First-principles data

r2SCAN+U predicts that the farringtonite-type cobaltous phosphate(011) surface (terminated by O (out of PO), with Co, O, P (out of PO) and O beneath) has an E_surf of 0.64 J/m².
HSE06 gives a native calcium interstitial (Ca_i) in CaMg2As2 in No. 164 (remark: further charges may be stable) a trap level Et − Ev (2+/+) of 1.80 eV, a trap depth Ec − Et (2+/+) of 0.11 eV, a trap level Et − Ev (+/0) of 1.88 eV and a trap depth Ec − Et (+/0) of 0.03 eV.
r2SCAN+U predicts that the Ruddlesden-Popper Sr3Fe2O6(101) surface (FeO-terminated, with O beneath, from the bulk band edges) has a CBM depth below vacuum of 2.43 eV.
HSE06 predicts that the (100) surface of YAgSe2 in P-421m (ending in Se over YAg, from the bulk band edges) has a CBM depth below vacuum of 4.46 eV.
HSE06 predicts that gallium at the germanium position (Ga_Ge) in germanium disulphide in No. 137 (remark: further charges may be stable) has a trap level Et − Ev (0/-) of 0.56 eV and a trap depth Ec − Et (0/-) of 1.70 eV.
r2SCAN+rVV10 gives the Bi4In2S9(0001) surface in No. 165 (Bi-terminated, with 3 S and Bi beneath, from the bulk band edges) a CBM depth below vacuum of 3.79 eV.
HSE06 gives C on N's site next to Ga on Al's site in wurtzite AlN in P63mc an E_bind for C_N (q = +1) + Ga_Al (q = 0) → (C_N–Ga_Al) (q = +1) (positive if bound) of 0.23 eV, an E_bind for C_N (q = 0) + Ga_Al (q = 0) → (C_N–Ga_Al) (q = 0) (positive if bound) of 0.23 eV and an E_bind for C_N (q = -1) + Ga_Al (q = 0) → (C_N–Ga_Al) (q = -1) (positive if bound) of 0.26 eV.
r2SCAN gives the HfFeSi(101) surface in No. 62 (HfSi-terminated, with Hf beneath) a magnetization integrated within the sphere around each topmost Fe atom of 2.61 μ_B.
r2SCAN with HSE06 band edges gives thallium at the lead position (Tl_Pb) in Pb2B2O5 in No. 1 (site 1a at 0.57 0.95 0.86, in the growth that favours it most) an E_f(q = +1, EF = E_VBM) of 0.36 eV, an E_f(q = 0, EF = E_VBM) of 1.14 eV and an E_f(q = -1, EF = E_VBM) of 2.12 eV.
r2SCAN predicts that the interchange of one O atom and one Sc atom in Sc2O in No. 141 (charge: 0) (remark: ends as another defect, in which an exchanged atom lies far from the site that it was given) has a ΔE for site exchange of a nearby atom pair of 6.71 eV.
r2SCAN with HSE06 band edges predicts that chlorine at the oxygen position (Cl_O) in Sr6Al7O16F in No. 122 (site 16e at 0.07 0.19 0.31) has a zero-phonon line for hole capture in charge state 0 of 3.90 eV, a lattice relaxation energy for hole capture by the 0 charge state of 2.54 eV, an emission peak energy for radiative hole capture in charge state 0 of 1.36 eV and a luminescence band width at 300 K for capture of a hole by the defect with charge 0 of 0.91 eV.
HSE06 gives a (110)-oriented surface of cuprite (red copper oxide) (terminated by half a plane of Cu, with CuO beneath, from the bulk band edges) a CBM depth below vacuum of 3.10 eV. When Cu2O (cuprite, Pn-3m) is measured, the electron affinity is 3.2 eV.